formula, symmetry, system, method, remark, result, experiment
MgCd3Se2Te2 (11-20), P3m1, thickness t = 4.5 Å, GGA-PBEsol, -, ionization potential (IP) 5.81 eV, -
IF3, Cmc21, -, rev-vdW-DF2, -, theoretical Eg 1.75 eV, -
L10 NiPt, P4/mmm, "(101) surface, 17.4 Å film", PW91, -, total magnetic moment per atom 0.54 μB per atom, -
RhCo, R-3m, "(10-10) surface, 5.3 Å film", GGA-PBEsol, -, total magnetic moment per atom 1.24 μB per atom, -
Rb2CaH4, -, "(001) thin film, ca. 15 Å thick, outermost hydrogen exchanged for chlorine", GGA-PBEsol, -, ionization potential (IP) 5.12 eV, -
ZrPCl, P3m1, at a (0001) biaxial strain of +0.8%, PBE+D3(BJ), -, lattice parameter a 3.691 Å; cell length c 5.903 Å, -
SrTiO3, R3m, -, rigid-ion Morse (force field), doubtful, atomic volume 12.1 A^3/atom, SrTiO3 (Pm-3m): volume 11.85 Å³/atom (diffraction)
palmierite-type Ba3Nb2O8, R-3m, -, GGA-PBEsol, -, atomic volume 17.2 A^3/atom, volume 17.29 Å³/atom (diffraction)
Ga5AlAs6, P3m1, "neutral As-on-Ga antisite (site 5 of 5), vs. pure elements, 36 atoms/cell", PET-OMat-S (machine-learned potential), -, defect formation enthalpy ΔHf 1.85 eV, -
CsCl-type CsI (110), Pm-3m, thickness t = 9.9 Å, HSE06@PBE, -, E_vac − E_CBM 1.42 eV, CsI (Pm-3m): electron affinity 0.1 eV
SrGa2Al2 (010), Imm2, thickness t = 6.7 Å, GGA-PBEsol, -, DOS within ~0.2 eV of EF 0.523 states/eV per atom, -
IrAl3, Pm-3m, -, r²SCAN, doubtful: it includes the strain energy of another functional's geometry, formation energy -0.56 eV per atom, -
WO2, P21/c, -, r²SCAN, doubtful: it includes the strain energy of another functional's geometry, formation energy -1.79 eV per atom, "formation enthalpy -570 kJ/mol, or -1.97 eV/atom (298 K)"
NbMoN2 (11-20), P-6m2, thickness t = 8.9 Å, DFT-LDA, -, E_vac − EF 4.47 eV, -
TaNb2Si6, C222, -, r2SCAN+rVV10, doubtful: it includes the strain energy of another functional's geometry, mixing energy relative to TaSi2 and NbSi2 in the P6222 structure -1.200 meV atom⁻¹, -
C (111), Fd-3m, H-terminated 10.3 Å slab, GGA-PBE, -, z_max − z_min of the non-H nuclei in the slab 8.726 Å; minimum interatomic distance excluding H atoms 1.538 Å, -
AlPS4, P222, "Br incorporated on the S sublattice (site 2 of 2), 1 of 16 replaced", PBE+D3(BJ), -, lattice parameter a 5.768 Å; unit cell dimension b 5.660 Å; cell length c 9.309 Å; average bond length at the dopant site (2 nearest neighbors) 2.717 Å; relative change in volume per atom 3.420 %, -
SnGe, R-3m, "(0001) surface, 21.5 Å film, hydrogen-capped", DFT-LDA, -, surface formation energy with respect to the bulk and H2 molecules 0.304 J/m², -
BaSrF2I2, Imma, -, GGA-PBE, -, density 4.577 g cm⁻³; average nearest-neighbor distance 2.877 Å; lattice parameter a 6.258 Å; unit cell dimension b 6.269 Å; cell length c 19.12 Å; avg. distance from Ba to its 4 NNs 2.722 Å, -
CuAu2 (001), C2/c, thickness t = 4.6 Å, DFT-LDA, doubtful: it includes the strain energy of another functional's geometry, surface energy γ 1.56 J/m², -
skippenite (Bi2Se2Te), -, "free-standing 2D crystal, 3 monolayers", PET-OMat-S+D3(BJ) (machine-learned potential), -, cleavage energy Ecl 0.34 J/m², -
Mn2NiAuSb2, R3m, "neutral Sb-on-Au antisite, supercell of 24 atoms", r²SCAN, -, DOS within ~0.4 eV of EF 0.320 states/eV per atom; spin polarization around the Fermi energy 13.49 %; net spin magnetisation per cell 34.96 μ_B; maximum site-projected spin moment 4.089 μ_B, -
WSSe, P3m1, "As incorporated on the Se sublattice (site 2 of 4), 25% As-doped", PBE+D3(BJ), -, lattice parameter a 3.198 Å; cell length c 24.86 Å; average bond length at the dopant site (3 nearest neighbors) 2.615 Å; relative change in volume per atom -1.352 %, -
diamond-cubic Ge (001), Fd-3m, H-terminated 7.2 Å slab, HSEsol, -, theoretical Eg (direct) 2.131 eV, -
ScMnO3, P63cm, "Zr substituting for Sc (site 1 of 2), 1 in 6", GGA-PBEsol, -, lattice parameter a 5.835 Å; cell length c 11.15 Å; average bond length at the dopant site (7 nearest neighbors) 2.151 Å; relative change in volume per atom 1.212 %, -
RuNiAl2 (110), P4/mmm, thickness t = 10.5 Å, GGA-PBE, -, E_vac − EF 4.80 eV, -
Zr3CN2 (010), Immm, thickness t = 6.9 Å, PET-OMat-S (machine-learned potential), -, surface energy γ 1.28 J/m², -
2H-BaMnO3, P63/mmc, "(11-20) surface, 8.6 Å film", GGA-PBEsol, not the ground state; doubtful: it includes the strain energy of another functional's geometry, surface energy γ 0.94 J/m², -
CoAgSn2 (010), Pmn21, thickness t = 6.9 Å, GGA-PBE, -, DOS within ~0.2 eV of EF 0.906 states/eV per atom, -
BaZn2P2 (100), I4/mmm, thickness t = 7.9 Å, AM05, doubtful: it includes the strain energy of another functional's geometry, surface energy γ 0.93 J/m², -
ordered InTe0.5Se0.5, R3m, "free-standing 2D crystal, 2 monolayers", HSE06@PBE, -, theoretical Eg (direct) 1.424 eV, -
TaNbC, P2/m, "neutral C vacancy (next to 4 Nb and 2 Ta), 24-atom cell", DFT-LDA, -, DOS within ~0.4 eV of EF 0.550 states/eV per atom, -